DFT results

crystal  space group  system  theory  remark  result  experiment
TeS2  P-3m1  -3% biaxial strain in the (0001) plane  HSE06+D3(BJ)  -  calculated VBM–CBM gap 0.98 eV  -
HfV$_2$Mn  Immm, #71  -  HSEsol  -  average volume per atom 14.0 Å³ per atom  -
Ta3In  Pm-3n  at 6 GPa  SG4  -  average volume per atom 17.8 Å³ per atom  -
Zn3Ru  P63/mmc  -  PBEsol  -  density of states N(E) averaged over approximately E$_F$ ± 0.2 eV 0.417 states/eV per atom; G$_H$ 56.31 GPa; VRH-averaged elastic modulus E 150.9 GPa; C$_{11}$ 247.5 GPa; C$_{12}$ 120.4 GPa; C$_{13}$ 102.3 GPa  -
BaSr  P6$_3$/mmc, #194  -  HSE06  doubtful: it includes the strain energy of another functional's geometry  formation enthalpy 0.02 eV atom⁻¹  -
HgF2  Pnma  -  PBEsol  -  average volume per atom 13.0 Å³ per atom  HgF2 (Fm-3m): volume 14.17 Å³/atom (diffraction)
InP (indium phosphide)  I4/m, #87  -  PBEsol  -  min. optical phonon freq. at Γ (imag. as negative) 40.99 cm^-1  -
HgZnS$_2$  Pna2$_1$, #33  -  Stillinger-Weber (force field)  -  min. optical phonon freq. at Γ (imag. as negative) 56.84 cm^-1  -
PbZn3TeSe3  Pm  -  BEEF-vdW  -  average volume per atom 28.8 Å³ per atom  -
TiAlNb2O8  C222  -  PBEsol  doubtful: it relaxed to a cell whose proportions differ from the given one's by over 8%  incompressibility 183 GPa  -
NaBaSrO6I  F-43m  -  PBEsol  -  average volume per atom 13.8 Å³ per atom  -
Nb$_2$Ga$_3$Pd$_3$  C222, #21  -  PBEsol  -  average volume per atom 15.3 Å³ per atom  -
AuAs  P$\bar{3}$m1, #164  keeping the PtAs lattice  LDA  -  density of states N(E) averaged over approximately E$_F$ ± 0.2 eV 0.375 states/eV per atom; Fermi-surface average of v$_F$ 8.312 10⁵ m/s  -
YAuGa  P63/mmc  -  HSE06  -  density of states N(E) averaged over approximately E$_F$ ± 0.2 eV 0.397 states/eV per atom; G$_H$ 53.90 GPa; VRH-averaged elastic modulus E 135.3 GPa; Poisson's ratio ν$_H$ in the Hill approximation 0.255; polycrystalline longitudinal sound velocity 4.171 km/s; S-wave velocity of the polycrystalline material 2.393 km/s  -
Pb4S3Te  R3m  -  HSE06  -  calculated smallest valence-to-conduction band gap at the same k-point 2.036 eV  -
BaSi  Cmcm  -  HSE06  -  min. optical phonon freq. at Γ (imag. as negative) 79.40 cm^-1  -
Rh2In2Sn  P-3m1  -  PET-MAD-S 1.6 (machine-learned potential)  -  G$_H$ 48.31 GPa; VRH-averaged elastic modulus E 127.8 GPa; C$_{11}$ 178.8 GPa; C$_{12}$ 91.13 GPa; C$_{13}$ 84.89 GPa; C$_{33}$ 203.6 GPa  -
CaInSnH  P3m1, #156  -  rSCAN  -  formation enthalpy -0.36 eV atom⁻¹  -
Ga2AlN2P  Imm2  +1.5% biaxial strain in the (100) plane  PBEsol  -  average volume per atom 14.0 Å³ per atom  -
Ge4SnC3  P3m1  -  HISS+SOC  -  average volume per atom 15.3 Å³ per atom  -
NaTe  P6$_3$/mmc, #194  -  PBEsol  without LO-TO splitting  highest Γ-point phonon frequency 167 cm^-1  -
BaSe$_2$S  P$\bar{4}$2$_1$m, #113  -3% uniaxial strain parallel to [100]  PET-OMat-S (machine-learned potential)  -  average volume per atom 28.9 Å³ per atom  -
BaNi3  R-3m  +1% uniaxial strain along [0001]  HSE06  -  min. optical phonon freq. at Γ (imag. as negative) -174.6 cm^-1  -
Ag3TiAl4  P4/mmm  -  optB86b-vdW+SOC  -  density of states N(E) averaged over approximately E$_F$ ± 0.2 eV 0.437 states/eV per atom  -